Calculated properties

We ran DFT-PBEsol on scandium(III) telluride (space group P2$_1$/m) and found that its Voigt–Reuss–Hill shear modulus is 21.09 GPa, its polycrystalline Young's modulus (Hill) is 52.64 GPa, its polycrystalline Poisson's ratio ν (Hill average) is 0.248, its isotropic aggregate V$_P$ is 3.396 km/s, its speed of sound (shear waves, polycrystal) is 1.965 km/s and its Debye characteristic temperature from elastic data is 212.0 K.
We ran optB88-vdW on Y$_3$ScC$_2$Se$_2$ (space group P3m1) and found that its calculated band gap E$_g$ is 0.00 eV.
When Mg4SSe3 (space group Pm-3m) is calculated with DFT-r2SCAN, the atomic volume is 19.7 Å³/atom.
When MgGa$_2$SeS$_2$Te (space group P1) is calculated with DFT-r2SCAN, the unit cell dimension a is 5.672 Å, the lattice constant b is 5.919 Å, the c lattice constant is 6.596 Å, the density is 4.024 g/cc and the average nearest-neighbor distance is 2.384 Å.
When unstrained K (Im-3m) is measured, the volume is 72.23 Å³/atom (78 K, diffraction). When K (space group Im-3m) (-1% biaxial strain in the (001) plane) is calculated with r2SCAN+rVV10, the atomic volume is 74.1 Å³/atom.
We ran PET-OMAD-S (machine-learned potential) on Ti3MgC (space group Pm-3m) (on the lattice of Ti3AlC) and found that its lowest optical-branch frequency at the BZ center (negative for an imaginary mode) is 221.6 1/cm.
We ran AM05 on Zr$_8$Co$_2$NiPt intermetallic (space group P422) and found that its DOS within ~0.4 eV of E$_F$ is 1.203 states/eV per atom.
When CaCdAsH (space group P6$_3$mc) (+0.5% strain applied along the [11-20] axis) is calculated with DFT-PBEsol, the lowest optical-branch frequency at the BZ center (negative for an imaginary mode) is 60.22 1/cm.
We ran r2SCAN-L on lead tin sulfide (Pb$_3$SnS$_4$) (space group Amm2) (ε$_{biax}$ = +1.6% in the (001) plane, all other strains zero) and found that its calculated band gap E$_g$ is 1.24 eV.
We ran r2SCAN+D3(BJ)-ATM on Al4TeS3 (space group Cm) and found that its atomic volume is 24.7 Å³/atom.
We ran DFT-r2SCAN on silver cadmium gallium selenide (AgCd$_2$GaSe$_4$) (space group I-42m) and found that its hole effective mass (harmonic mean over directions) is 0.277 m₀.
We ran DFT-HSE06 on PbZn$_3$Se$_2$Te$_2$ (space group Amm2) (remark: doubtful: it includes the strain energy of another functional's geometry) and found that its formation energy from the elements is -0.58 eV atom⁻¹.
When Li3Sb (P63/mmc) is measured, the band gap is 1.0 eV (α, Na3As type, thermal gap, approximate). When hexagonal lithium antimonide (space group P6$_3$/mmc) is calculated with DFT-HSE06, the calculated band gap E$_g$ is 0.91 eV.
When tin lead silicide (Sn$_2$PbSi$_5$) (space group P-42m) (-2.25% strain applied along the [001] axis) is calculated with DFT-HSE06, the lowest optical-branch frequency at the BZ center (negative for an imaginary mode) is 60.14 1/cm.
We ran LDA (VWN) on sodium aluminum selenide (NaAlSe$_2$) (space group P-3m1) and found that its m$_e$* is 0.39 m₀.
When SnHfO4 (space group Pmn21) is calculated with DD-RSH-CAM, the calculated band gap E$_g$ is 5.44 eV.
When TiNb6Ga (space group Amm2) is calculated with DFT-r2SCAN, the unit cell dimension a is 3.386 Å, the lattice constant b is 9.086 Å, the c lattice constant is 9.125 Å, the density is 7.986 g/cc and the average nearest-neighbor distance is 2.820 Å.
Measurements on unstrained Cu2Sn0.5Si0.5S3 (alloy, Cc) find a band gap of 1.4 eV. When ordered Cu$_2$Sn$_{0.5}$Si$_{0.5}$S$_3$ (space group Cm) ((001) in-plane biaxial strain of -3.6%) is calculated with DD-PBE0, the calculated band gap E$_g$ is 1.03 eV.
Experiment gives unstrained MgSe (zincblende, F-43m) a band gap of 4.0 eV. We ran HISS on magnesium selenide (space group R3m) (uniaxially strained by +3% along [1-100], zero transverse strain) and found that its calculated E$_g$ (direct) is 3.891 eV.
We ran r2SCAN+D3(BJ) on ordered Al$_{0.5}$In$_{0.5}$SiS$_3$ (space group Cm) (uniaxially strained by +2.4% along [100], zero transverse strain) (remark: without LO-TO splitting) and found that its highest Γ-point phonon frequency is 581 1/cm.
We ran optB88-vdW on tungsten hafnium telluride (WHf$_3$Te$_8$) (space group P-6m2) (remark: without LO-TO splitting) and found that its highest Γ-point phonon frequency is 199 1/cm.
When AlIn$_3$Ga$_2$As$_2$P$_4$ (space group C2) is calculated with PET-OMAD-S (machine-learned potential), the K$_0$ is 67 GPa.
We ran SCAN on ordered Mg$_{0.5}$Zn$_{0.5}$Se$_{0.5}$Te$_{0.5}$ (space group Cc) and found that its calculated band gap E$_g$ is 2.25 eV.
We ran DFT-r2SCAN on HfHgSe2 (space group R-3m) (on the lattice of HfHgS2) and found that its average nearest-neighbor distance is 2.807 Å and its ⟨d⟩ from the Se site to its 3 NNs is 2.634 Å.
When Pd$_5$Ag$_3$ intermetallic (space group Cmmm) is calculated with DFT-HSE06, the lowest optical-branch frequency at the BZ center (negative for an imaginary mode) is 79.95 1/cm.
We ran DFT-r2SCAN on PdPbF6 (space group R-3) (-2% biaxial strain in the (0001) plane) (remark: doubtful: two programs disagree under PBEsol) and found that its atomic volume is 15.1 Å³/atom.
We ran PET-OMat-S (machine-learned potential) on ordered Ta$_{0.5}$Nb$_{0.5}$Co$_3$ (space group Fm-3m) (remark: without LO-TO splitting) and found that its highest Γ-point phonon frequency is 265 1/cm.
When calcium vanadium nitride (Ca$_2$VN$_3$) (space group C2/c) is calculated with HSEsol, the calculated E$_g$ (direct) is 1.829 eV.
We ran DFT-r2SCAN on TiNbO4 (space group I-4m2) and found that its total magnetic moment per atom is 0.11 μB per atom.
When copper germanide (Cu$_5$Ge) (space group R32) ((0001) in-plane biaxial strain of +2.4%) is calculated with DFT-r2SCAN, the atomic volume is 12.4 Å³/atom.
We ran PET-OMAD-S (machine-learned potential) on Mg$_2$ScAl intermetallic (space group P4/mmm) (remark: without LO-TO splitting) and found that its highest Γ-point phonon frequency is 272 1/cm.
We ran DFT-HSE06 on GaMoO$_4$F (space group P4/nmm) (pressure: 4 GPa) and found that its atomic volume is 12.7 Å³/atom.